beta-ThSi2: theory against experiment

Volume. Measurements give 19.35 Å³/atom (diffraction). Calculations give 20.27 Å³/atom with r2SCAN+rVV10, 20.67 Å³/atom with LAK, 20.2 Å³/atom with HSE06, 19.91 Å³/atom with PBEsol, 20.12 Å³/atom with OFR2, 19.59 Å³/atom with LDA, 20.36 Å³/atom with r2SCAN+SOC, 19.82 Å³/atom with MS2, 19.37 Å³/atom with HSE06+D3, 19.97 Å³/atom with revTPSS, 20.42 Å³/atom with r²SCAN, 20.48 Å³/atom with PBE, 20.38 Å³/atom with BEEF-vdW and 20.39 Å³/atom with PET-OMATPES (a learned potential that was trained on r2SCAN), at its own relaxed structure and not DFT's.

Superconducting temperature. Measurements give 2.41 K (β, C32) and 2.4 K (β). Calculations give 0.7 K with anisotropic Eliashberg theory in r2SCAN, 0.2 K with isotropic Eliashberg theory in PBEsol, 0.3 K with anisotropic Eliashberg theory in PBEsol and 0.5 K with isotropic Eliashberg theory in r2SCAN.

Lattice constant c. In the lab it is 4.22 Å (diffraction) and 4.126 Å (X-ray diffraction). Calculations give 4.221 Å with B3LYP, 4.174 Å with revPBE, 4.238 Å with BLYP, 4.108 Å with LDA, 4.159 Å with PBE, 4.119 Å with PBEsol, 4.175 Å with r2SCANh, 4.157 Å with HSE06, 4.178 Å with r²SCAN, 4.165 Å with r2SCAN0, 4.156 Å with PBE0, 4.129 Å with OFR2, 4.128 Å with revTPSS and 4.169 Å with r2SCAN+D4.

Lattice constant a. Experiment gives 4.136 Å (AlB2 type, high-temperature phase) and 3.985 Å (diffraction). Calculations give 4.103 Å with r2SCAN+rVV10, 4.129 Å with PBE, 4.098 Å with r2SCAN+D4, 4.246 Å with vdW-DF2, 4.065 Å with LDA, 4.092 Å with PBEsol, 4.165 Å with rVV10, 4.113 Å with r²SCAN, 4.104 Å with PBE0, 4.102 Å with HSE06, 4.126 Å with rev-vdW-DF2, 4.146 Å with revPBE, 4.111 Å with LAK and 4.152 Å with RPBE.